Simulation summary

1. Li2Mg4GeAs2 (P-3m1): r2SCAN meta-GGA volume per atom 20 Å³/atom
2. Ca2YTaO6 (R3, no. 146): r2SCAN meta-GGA bulk modulus B0 129 GPa
3. Li5Cu9Al2Si4 (P-4m2, no. 115): r2SCAN meta-GGA volume per atom 12 Å³/atom
4. Mn2Fe7Pt3Si8 (Pmmm, no. 47): DFT (PBE) volume per atom 12 Å³/atom
5. LiNbRhGa (F-43m, no. 216): GLLB-SC computed difference between the direct and fundamental band gaps (GLLB-SC) 0.54 eV
6. Ti4Ta3V (Im-3m, no. 229), no spin: r2SCAN meta-GGA density 9.66 g/cc, cohesive energy Ec 5.74 eV atom⁻¹, electronic DOS g(EF) 2.113 per eV per atom
7. LiCa2Pt (Fm-3m, no. 225): r2SCAN meta-GGA E_f -0.5 eV atom⁻¹
8. Pt5SbTe4 (R3m, no. 160): a Pourbaix diagram (r2SCAN, with tabulated energies of ions and oxides) dissolved plus gaseous atom fraction on an O- and H-free basis (pH = 1, E = 0.8 V) 40 %, volume ratio of oxygen-containing solid products to the parent phase at pH 1 and 0.8 V 0.2, thermodynamic driving force for aqueous decomposition at pH 1 and a potential of 0.8 V 0.47 eV atom⁻¹